How well do first-principles methods describe Hg3TeO6 (Ia-3)?

Volume. Calculations give 15.65 Å³/atom with DFT-r2SCAN. In the lab it is 14.97 Å³/atom (diffraction).